First-principles data

Li3Co3AgO6 [P1] by PBE+U → lattice constant a 6.590 Å, lattice constant b 6.623 Å, lattice constant c 7.690 Å
MgCd2ZnS4 [P3m1], +1.6% uniaxial strain along [11-20] by PBEsol → lattice constant a 3.999 Å, lattice constant c 26.16 Å, density 4.012 g/cm³, mean distance to the nearest neighbour 2.428 Å, shortest distance from Cd to its first shell of neighbours 2.497 Å, longest distance from Cd to its first shell of neighbours 2.527 Å
MgSnO2 [P4mm], at 4 gigapascals by PBE+D3(BJ) → lattice constant a 3.904 Å, lattice constant c 12.06 Å, density 4.741 g/cm³, mean distance to the nearest neighbour 2.086 Å, shortest distance from Sn to its first shell of neighbours 2.233 Å, longest distance from Sn to its first shell of neighbours 2.262 Å
Mn3Co3Pt2 [P4mm], ε_biax = +1% in the (001) plane by PBE (remark: not the ground state) → lattice constant a 3.823 Å, lattice constant c 7.356 Å, density 11.30 g/cm³, mean distance to the nearest neighbour 2.575 Å, shortest distance from Mn to its first shell of neighbours 2.586 Å, longest distance from Mn to its first shell of neighbours 2.820 Å
WMoS4 [P-6m2], +0.5% biaxial strain in the (0001) plane by PBE+D3(BJ) → lattice constant a 3.168 Å, lattice constant c 12.10 Å, density 6.446 g/cm³, mean distance to the nearest neighbour 2.407 Å, shortest distance from S to its first shell of neighbours 2.403 Å, longest distance from S to its first shell of neighbours 2.410 Å
Co4Ni3Cu [Pmmm], at 2 gigapascals by LDA → lattice constant a 3.391 Å, lattice constant b 3.502 Å, lattice constant c 6.786 Å, density 9.795 g/cm³, mean distance to the nearest neighbour 2.391 Å, shortest distance from Cu to its first shell of neighbours 2.420 Å
ordered AlP0.5As0.5 [R3m] by PBE → lattice constant a 3.972 Å, lattice constant c 19.47 Å, density 2.994 g/cm³, mean distance to the nearest neighbour 2.410 Å
Tm2Ni3B6 [Cmmm] by PBE → lattice constant a 7.657 Å, lattice constant b 8.598 Å, lattice constant c 3.442 Å
Re3B [Cmcm], at 8 gigapascals by PBE → lattice constant a 2.883 Å, lattice constant b 9.327 Å, lattice constant c 7.281 Å, density 19.32 g/cm³, mean distance to the nearest neighbour 2.220 Å, shortest distance from Re to its first shell of neighbours 2.207 Å; vs experiment: Re3B (Cmcm): a = 2.89, b = 9.313, c = 7.258 Å (diffraction, on the paper's own axes); Re3B (Cmcm) at ambient pressure: density 19.4 g/cm³
CrFe2 [Fmmm] by PBEsol (remark: not the ground state) → lattice constant a 2.837 Å, lattice constant b 3.897 Å, lattice constant c 11.85 Å, density 8.302 g/cm³, mean distance to the nearest neighbour 2.410 Å
Fe3Co2Ni [Cmmm], ε_biax = +1.5% in the (010) plane by PBE → lattice constant a 3.966 Å, lattice constant b 11.57 Å, lattice constant c 3.050 Å, density 8.164 g/cm³, mean distance to the nearest neighbour 2.454 Å, shortest distance from Co to its first shell of neighbours 2.440 Å
iron monoxide [Fm-3m] by PBEsol → lattice constant a 4.249 Å, density 6.221 g/cm³, mean distance to the nearest neighbour 2.124 Å, shortest distance from Fe to its first shell of neighbours 2.124 Å, longest distance from Fe to its first shell of neighbours 2.124 Å; vs experiment: a = 4.28 Å (face-centered cubic), density 5.8 g/cm³ (293 K)
LiSbS2 [P3m1] by r2SCAN → lattice constant a 4.572 Å, lattice constant c 5.652 Å, density 3.129 g/cm³, mean distance to the nearest neighbour 2.511 Å, shortest distance from Li to another atom 2.639 Å
MgFe3Hg3O8 [C2/m] by PBE+U → lattice constant a 11.08 Å, lattice constant b 6.387 Å, lattice constant c 6.494 Å, β of the conventional cell 124.6 °
BaCaF2Cl2 [P4mm], +0.8% uniaxial deformation along [001] by LDA → lattice constant a 4.026 Å, lattice constant c 6.942 Å, density 4.224 g/cm³, mean distance to the nearest neighbour 2.598 Å, shortest distance from F to its first shell of neighbours 2.350 Å, longest distance from F to its first shell of neighbours 3.015 Å
lead(II) zirconate [Pm-3m], at 5 gigapascals by LDA → lattice constant a 4.073 Å, density 8.512 g/cm³, mean distance to the nearest neighbour 2.205 Å, mean distance from the Zr site to its 6 nearest neighbours 2.037 Å; vs experiment: PbZrO3 (cubic perovskite, Pm-3m) at ambient pressure: a = 4.161 Å (520 K), density 7.9826 g/cm³ (520 K, X-ray density from lattice constant)
ScTiCu2 [P4/mmm] by PBEsol → lattice constant a 3.119 Å, lattice constant c 6.290 Å, density 5.970 g/cm³, mean distance to the nearest neighbour 2.661 Å, shortest distance from Cu to its first shell of neighbours 2.609 Å, longest distance from Cu to its first shell of neighbours 3.119 Å
K2LiVS4 [Fddd], ε_biax = +2% in the (001) plane by PBEsol → lattice constant a 5.879 Å, lattice constant b 12.84 Å, lattice constant c 21.67 Å, density 2.147 g/cm³, mean distance to the nearest neighbour 2.455 Å, shortest distance from V to its first shell of neighbours 2.150 Å
MgAl3B8 [Pmmm], +1.2% biaxial strain in the (001) plane by PBEsol → lattice constant a 3.305 Å, lattice constant b 5.302 Å, lattice constant c 6.019 Å, density 3.019 g/cm³, mean distance to the nearest neighbour 1.957 Å, shortest distance from B to its first shell of neighbours 1.730 Å
ordered Ta0.5Nb0.5N [Pmm2], Pmm2-type order, 17% pairs of dissimilar atoms by PBE → lattice constant a 2.891 Å, lattice constant b 2.957 Å, lattice constant c 15.36 Å, density 11.46 g/cm³, mean distance to the nearest neighbour 2.232 Å
In2GaAl2N5 [R3m], ε_biax = -1.2% in the (0001) plane by PBEsol → lattice constant a 3.237 Å, lattice constant c 40.84 Å, density 5.690 g/cm³, mean distance to the nearest neighbour 1.937 Å, shortest distance from Al to its first shell of neighbours 1.860 Å, longest distance from Al to its first shell of neighbours 1.954 Å
TaNbO5 [Pm], ε_biax = +2% in the (010) plane by PBE → lattice constant a 3.944 Å, lattice constant b 3.853 Å, lattice constant c 6.976 Å, density 5.763 g/cm³, mean distance to the nearest neighbour 1.925 Å, shortest distance from Nb to its first shell of neighbours 1.885 Å
NaLiB2F8 [Amm2], ε_biax = -0.5% in the (010) plane by PBEsol → lattice constant a 6.556 Å, lattice constant b 6.536 Å, lattice constant c 6.306 Å, density 2.502 g/cm³, mean distance to the nearest neighbour 1.533 Å, shortest distance from B to its first shell of neighbours 1.401 Å
ordered Zr0.5Ti0.5Si [Pmmm], at 4 gigapascals by r2SCAN → lattice constant a 3.773 Å, lattice constant b 3.860 Å, lattice constant c 4.318 Å, density 5.156 g/cm³, mean distance to the nearest neighbour 2.699 Å, shortest distance from Ti to its first shell of neighbours 2.699 Å
ZrTaNbN3 [Amm2], -0.75% uniaxial strain along [100] by PBEsol → lattice constant a 5.476 Å, lattice constant b 3.017 Å, lattice constant c 15.69 Å, density 10.43 g/cm³, mean distance to the nearest neighbour 2.186 Å, shortest distance from Zr to its first shell of neighbours 2.236 Å
Zn3STe2 [P3m1] by PBEsol → lattice constant a 4.135 Å, lattice constant c 10.11 Å, density 5.360 g/cm³, mean distance to the nearest neighbour 2.472 Å
PtOS [P3m1] by rev-vdW-DF2 → lattice constant a 3.371 Å, lattice constant c 4.335 Å, density 9.467 g/cm³, mean distance to the nearest neighbour 2.222 Å
ordered Hf0.5Ti0.5B [Pmc21] by PBEsol → lattice constant a 3.120 Å, lattice constant b 4.733 Å, lattice constant c 6.277 Å, density 8.886 g/cm³, mean distance to the nearest neighbour 2.116 Å, shortest distance from B to its first shell of neighbours 1.835 Å
PdAg2Cu3Sn2 [Pm], -0.8% uniaxial strain along [100] by PBE → lattice constant a 5.021 Å, lattice constant b 4.605 Å, lattice constant c 5.708 Å, density 9.440 g/cm³, mean distance to the nearest neighbour 2.768 Å, shortest distance from Pd to its first shell of neighbours 2.792 Å
LiTaO3 [R-3c], +2% uniaxial strain along [0001] by PBEsol → lattice constant a 5.154 Å, lattice constant c 13.94 Å, density 7.330 g/cm³, mean distance to the nearest neighbour 1.966 Å, shortest distance from Ta to its first shell of neighbours 1.986 Å, longest distance from Ta to its first shell of neighbours 1.986 Å; vs experiment: unstrained LiTaO3 (trigonal (3m), R3c): density 7.46 g/cm³ (single crystal); unstrained LiTaO3 (trigonal, R-3c): a = 5.22, c = 13.763 Å
PdPt2Te3 [Cmc21], ε_biax = +2% in the (001) plane by PBE → lattice constant a 4.342 Å, lattice constant b 22.68 Å, lattice constant c 5.584 Å, density 10.62 g/cm³, mean distance to the nearest neighbour 2.807 Å, shortest distance from Pd to its first shell of neighbours 2.789 Å
ordered Ta0.5Nb0.5As [Imm2], ε_biax = +0.5% in the (001) plane by r2SCAN → lattice constant a 3.459 Å, lattice constant b 3.473 Å, lattice constant c 11.71 Å, density 10.01 g/cm³, mean distance to the nearest neighbour 2.620 Å, shortest distance from Nb to its first shell of neighbours 2.621 Å